Within r2SCAN+D3(BJ), fcc iridium (space group Fm-3m) (-0.75% uniaxial strain along [111]) is found to have a density of states within about 0.2 eV of the Fermi level of 0.869 states/eV per atom, a mean Fermi velocity of 8.242 10⁵ m/s, a Drude plasma energy (mean over directions) of 10.92 eV, a Drude plasma energy (in the basal plane) of 10.92 eV, a Drude plasma energy (along c) of 10.92 eV and a resistivity times mean free path, ρλ (mean over directions) of 3.705 10⁻¹⁶ Ω m². Measurements on Ir (Fm-3m) find a product of resistivity and mean free path of 3.8 10⁻¹⁶ Ω m² (film, 295 K, by Fuchs' model, Fuchs-Sondheimer fit of resistivity against thickness).
BeZn2Te3 (space group P3m1) (at 2 GPa) was studied in PBEsol (remark: without LO-TO splitting), where its top optical phonon equals 485 cm-1.
orthorhombic ordered Cs0.5Rb0.5S (space group Imm2) was studied in AM05, where its volume equals 39.0 Å³/atom.
tetragonal Mo1 Pt4 (space group I4/m) (+1% biaxial strain in the (001) plane) was studied in mBEEF, where its volume equals 14.7 Å³/atom.
Within PET-MAD-S 1.6 (machine-learned potential), monoclinic Ga1 In1 S2 Te1 (space group Cc) is found to have a shear modulus (Hill average) of 15.80 GPa, a Young's modulus (Hill average) of 38.86 GPa, a highest zone-centre vibration of the computed cell of 360.6 cm⁻¹, an energy of mixing from Ga2S2Te and In2S2Te in the I41md structure of 0.325 meV/atom, a Poisson's ratio (Hill average) of 0.230 and a longitudinal speed of sound in a polycrystal of 3.223 km/s.
Within LDA, tetragonal In1 Ta2 (space group I4/mmm) (on the lattice of V2In) is found to have a density of states within about 0.2 eV of the Fermi level of 0.633 states/eV per atom and a mean Fermi velocity of 4.196 10⁵ m/s.
Within HSE06, tetragonal In4 N1 P2 Sb1 (space group P-4m2) is found to have an energy of formation of -0.03 eV/atom.
vanadium dioxide(R) (+2% uniaxial strain along [110]) was studied in LAK, where its net moment equals 0.33 μB/atom.
Within r2SCAN, trigonal Ni1 V2 (space group P-3m1) is found to have a density of states within about 0.2 eV of the Fermi level of 1.417 states/eV per atom.
ScNiRhSi2 (space group I-4m2) was studied in HSE06 (remark: without LO-TO splitting), where its top optical phonon equals 517 cm-1.
Ti2MoRu9 (space group P-3m1) was studied in r2SCAN (remark: without LO-TO splitting), where its top optical phonon equals 226 cm-1.
orthorhombic ordered Mg3In0.5Al0.5 (space group Amm2) was studied in r2SCAN, where its volume equals 21.6 Å³/atom.
cubic Ag1 Cu1 Sb1 (space group F-43m) was studied in PET-OMAD-S (machine-learned potential) (remark: without LO-TO splitting), where its top optical phonon equals 183 cm-1.
Within PET-OMat-S (machine-learned potential), rhombohedral Be1 Cd2 Hg1 S4 (space group R3m) is found to have an energy of formation of -0.51 eV/atom.
Within r2SCAN, chalcopyrite copper indium diselenide (space group I-42d) (at 2 GPa) is found to have a change in volume of -2.967 %.
Within r2SCAN+rVV10, trigonal Co1 S2 Ti1 (space group P-31m) is found to have a volume of 15.0 Å³/atom.